Hg₃Ca₃As₂P [P-6, hexagonal] by PET-MAD-S 1.6 (machine-learned potential) → average volume per atom 23.5 Å^3/atom
Si₃GeSn₂ [Imm2, orthorhombic], (100)-oriented surface, H-terminated 6.2 Å slab by PBE → ionisation energy 4.49 eV
PtSnSe₄ [C2/m, monoclinic], 2D sheet, 2 layers thick by LDA → ionisation energy 5.45 eV
SnHfS₂Se₂ [Pm, monoclinic], 2D sheet, 3 layers thick by rev-vdW-DF2 → calculated VBM–CBM gap 0.00 eV
ordered SnS₁.₅Se₀.₅ [C2/m, monoclinic], 2D sheet, 2 layers thick by PBE+D3(BJ) → electron affinity χ 5.13 eV
HgGeSe₂ [Pmn2₁, orthorhombic], (100)-oriented surface, thickness t = 7.8 Å by PBE → ionisation energy 5.44 eV
AsP [Cmc2₁, orthorhombic] by PBE+D3(BJ) → average volume per atom 19.7 Å^3/atom
diamond-cubic Ge [Fd-3m], (110) surface, 6.1 Å film, hydrogen-capped by PBE → ionisation energy 4.61 eV
FeCo2Pt [Pmmm], (110) surface, 8.4 Å film by PBE → N(E) within ~0.2 eV of E_F 0.945 states/eV per atom, spin polarization around the Fermi energy -60.08 %, largest on-site spin moment 2.859 μB
CrPCl [P3m1, trigonal], 2D sheet, layer count 1 by LDA → energy of cleavage 0.40 J/m²
trigonal tellurium, (0001)-oriented surface, thickness t = 11.9 Å by PBEsol → electron affinity χ 5.03 eV [lab value: Te (P3121): electron affinity = 4.6 eV]
CuPt-ordered In₀.₅Ga₀.₅P, (11-20)-oriented surface, thickness t = 8.0 Å by PBE+D3 (remark: doubtful: it includes the strain energy of another functional's geometry) → surface formation energy 0.78 J/m²
Ni₂PtSi₆ [P-3m1, trigonal], (11-20)-oriented surface, thickness t = 3.9 Å by PBEsol → vacuum work function 4.48 eV
AlCr₂B₂ [Cmmm, orthorhombic], Cd_Al, at a (100) biaxial strain of +1% (ordered structure's axes), site fraction 1/5 by r2SCAN (remark: doubtful: it includes the strain energy of another functional's geometry) → substitution energy E_sub 2.64 eV
orthorhombic manganese phosphide, (001)-oriented surface, thickness t = 11.7 Å by PBE → surface formation energy 1.95 J/m²
TaWMoP3 [P3m1], C substituting for P (next to 3 Ta and 3 W), 1 in 12 by r²SCAN+D3(BJ)+SOC → N(E) within ~0.4 eV of E_F 0.374 states/eV per atom
NiFeBeSi [F-43m, cubic], (110)-oriented surface, thickness t = 7.6 Å by PBEsol (remark: doubtful) → average nearest-neighbor distance 2.280 angstrom, extent of the slab's atomic coordinates along the surface normal 5.840 angstrom, shortest interatomic distance 2.244 angstrom
GaInNAs [P3m1, trigonal], (11-20)-oriented surface, thickness t = 3.6 Å by RPBE (remark: doubtful: it includes the strain energy of another functional's geometry) → surface formation energy -0.16 J/m²
Li2ZrMoO6 [R-3], (11-20) surface, 5.1 Å film by HSE06@PBE → calculated VBM–CBM gap 5.33 eV
InGaAl4N6 [P3m1], neutral Al vacancy (site 3 of 4), 36-atom cell by PBE → avg. 1NN radial relaxation around the defect (+ outward, − inward) 0.298 angstrom, maximum host-atom displacement 0.316 angstrom
WTaS₄ [Cm, monoclinic], 2D sheet, layer count 1 by PBE+D3(BJ) → calculated VBM–CBM gap 0.00 eV
Ga₂AlIn₂As₅ [P1, triclinic] by PET-MAD-S 1.6 (machine-learned potential) → formation energy from the elements -0.44 eV atom⁻¹
BeTiB [P-6m2], neutral Ti vacancy, 24-atom cell by LDA → N(E) within ~0.4 eV of E_F 0.493 states/eV per atom
Pt₃ZrSi₄ [Pm, monoclinic], Pt_Si⁰ (site 4 of 4), 32-atom supercell, referenced to the pure elements by PET-MAD-S 1.6 (machine-learned potential) → ΔE_f 0.09 eV
Bi₃Sr₂K₅ [I4/mmm, tetragonal], (100)-oriented surface, thickness t = 8.6 Å by PBEsol → average nearest-neighbor distance 3.480 angstrom, extent of the slab's atomic coordinates along the surface normal 6.632 angstrom, shortest interatomic distance 3.335 angstrom
Bi2O2Te [I4/mmm], neutral Te-on-Bi antisite, 25-atom cell by PBE → N(E) within ~0.4 eV of E_F 0.130 states/eV per atom
Sb2S3 [Pnma] by MACE-MPA-0+D3(BJ) (machine-learned potential) → average volume per atom 24.0 Å^3/atom [lab value: volume = 24.41 Å³/atom (diffraction)]
indium antimonide (InSb), (110)-oriented surface, thickness t = 18.8 Å by HSEsol → electron affinity χ 4.21 eV [lab value: electron affinity = 4.59 eV (single crystal, (110) face, photoelectric threshold minus gap)]
beta-PbO2 [P42/mnm], F substituting for O, 1 in 16 by rSCAN (remark: doubtful: it includes the strain energy of another functional's geometry) → substitution energy E_sub -2.29 eV
platinum digermanide (PtGe₂) [Pnnm, orthorhombic] by r2SCAN → average volume per atom 17.7 Å^3/atom [lab value: volume = 17.39 Å³/atom (diffraction)]
Ni₂CoSi₆ [P-3m1, trigonal] by PBE (remark: doubtful) → N(E) within ~0.4 eV of E_F 0.229 states/eV per atom
silica (SiO₂) [I-4, tetragonal], (110)-oriented surface, thickness t = 12.5 Å by PBE0@PBE → ionisation energy 9.92 eV [lab value: SiO2 (amorphous): ionisation energy = 9.4 eV]